Computed values

| compound | space group | case | method | remark | result | measured |
|---|---|---|---|---|---|---|
| Na₂InScS₄ | P3̄m1 | - | hybrid DFT (HSE06) | without LO-TO splitting | highest-frequency Γ mode without LO–TO splitting 374 cm-1 | - |
| Hg4SnPb3S4 | P3m1 | - | hybrid DFT (HSE06) | - | calculated bandgap energy 0.3 eV | - |
| GeSi₆C | P3m1 | +1.5% biaxial strain in the (0001) plane | SG4 | without LO-TO splitting | highest-frequency Γ mode without LO–TO splitting 627 cm-1 | - |
| MgRu₂B₂ | P4/mbm | - | vdW-DF3-opt2 | - | E_f -0.2 eV atom⁻¹ | - |
| ZnGa₂GeN₄ | I4̄2m | - | hybrid DFT (HSE06) | - | calculated bandgap energy 3.0 eV | ZnGa2GeN4 (alloy, P63mc): band gap 3.02 eV |
| Sr2CaTe3 | P-3m1 | - | SOGGA | - | Debye temperature (elastic) 221.1 K | - |
| Pb₂Sn₃HgSe₆ | Cm | - | SevenNet-l3i5 (machine-learned potential) | - | E_f -0.4 eV atom⁻¹ | - |
| Ca₃GeO | Imma | +1.5% biaxial strain in the (001) plane | MACE-MPA-0+D3(BJ) (machine-learned potential) | - | lowest optical-branch frequency at the BZ center (negative for an imaginary mode) -44.71 cm-1 | - |
| NbVSe5 | Pnma | - | DFT (PBEsol) | - | volume 32 Å3/atom | - |
| Zr4C2SbP | P-6m2 | - | hybrid DFT (HSE06) | - | electronic DOS in a window of about ±0.2 eV centered on the Fermi energy 0.407 states/eV per atom | - |
| NiGaO₃ | P6₃/mmc | -1% biaxial strain in the (11-20) plane | rev-vdW-DF2 | - | electronic DOS in a window of about ±0.2 eV centered on the Fermi energy 0.258 states/eV per atom; spin polarisation near the Fermi level 97.51 %; max. atomic spin moment m_s 0.747 Bohr magnetons | - |
| LiZrPtTl | F4̄3m | - | PET-OMat-S (machine-learned potential) | - | volume 18 Å3/atom | - |
| Cu3Au-type VIr₃ | - | - | HSE12+SOC | - | volume 14 Å3/atom | volume 13.83 Å³/atom (diffraction) |
| Li₄CaAs₂ | R3̄m | - | DFT (r2SCAN) | - | conduction-band effective mass 0.42 m₀ | - |
| lead(IV) oxide | Pnnm | at 1.5 GPa | DFT-LDA | doubtful: the cell may not be fully relaxed | lowest optical-branch frequency at the BZ center (negative for an imaginary mode) -30.99 cm-1 | - |
| Ru2NiGa | P4/mmm | - | WC | - | electronic DOS in a window of about ±0.2 eV centered on the Fermi energy 0.942 states/eV per atom; mean magnitude of the group velocity on the Fermi surface 3.635 10⁵ m/s | - |
| CdAlAsS | R3m | - | MACE-MPA-0+D3(BJ) (machine-learned potential) | - | G_VRH 19.47 GPa; aggregate Young's modulus Y (VRH) 53.18 GPa; elastic modulus C11 97.64 GPa; elastic modulus C12 49.91 GPa; elastic modulus C13 46.19 GPa; elastic modulus C33 113.9 GPa | - |
| SrPbHgO2ICl | Cm | - | DFT (PBEsol) | - | lowest optical-branch frequency at the BZ center (negative for an imaginary mode) 55.42 cm-1; direction-averaged optical dielectric constant 5.079; long-wavelength refractive index n_∞ averaged over polarisation directions 2.254 | - |
| LaNiAl | P-62m | - | vdW-DF-cx | - | electronic DOS in a window of about ±0.2 eV centered on the Fermi energy 0.745 states/eV per atom | - |
| β-beryllia | - | - | DFT-LDA | without LO-TO splitting | highest-frequency Γ mode without LO–TO splitting 989 cm-1 | BeO (bromellite, P63mc): highest zone-centre phonon 1097 cm⁻¹ (Raman) |
| Hf₂TiZrN₄ | P2/m | - | r2SCAN+SOC | - | E_f -1.9 eV atom⁻¹ | - |
| ZnScGaSe3Te | P1 | - | DFT-LDA | - | conduction-band effective mass 0.77 m₀ | - |
| RbSc₂Br₇ | Cmmm | - | DFT (PBEsol) | - | conduction-band effective mass 1.02 m₀ | - |
| RuPt | P4/mmm | +4.5% shear strain between [100] and [001] | GAM | without LO-TO splitting | highest-frequency Γ mode without LO–TO splitting 222 cm-1 | - |
| CdGa | P6̄m2 | - | DFT (PBEsol) | - | calculated bandgap energy 0.0 eV | - |
| Li₂MgCdAs₂ | P4̄m2 | - | DFT (PBEsol) | - | E_f -0.6 eV atom⁻¹ | - |
| BeZn4S3Se2 | R3m | - | vdW-DF2 | - | conduction-band effective mass 0.13 m₀ | - |
| Sc₂In₂AlN₅ | R3̄m | - | HLE17 | - | harmonic mean of the directional hole effective masses 0.734 m₀ | - |
| L12 MnNi₃ | Pm3̄m | +0.8% biaxial strain in the (001) plane | MEAM (force field) | without LO-TO splitting | highest-frequency Γ mode without LO–TO splitting 318 cm-1 | - |
| La₆Tl₄AlGa | C2/m | - | DFT (PBEsol) | doubtful: it relaxed to a cell whose proportions differ from the given one's by over 8% | E_f -0.4 eV atom⁻¹ | - |
| RhGeO₄ | Cmmm | -1% uniaxial strain along [010] | hybrid DFT (HSE06) | - | volume 10 Å3/atom | - |
| CdZn₄SeTe₄ | Imm2 | - | DFT (r2SCAN) | - | conduction-band effective mass 0.11 m₀ | - |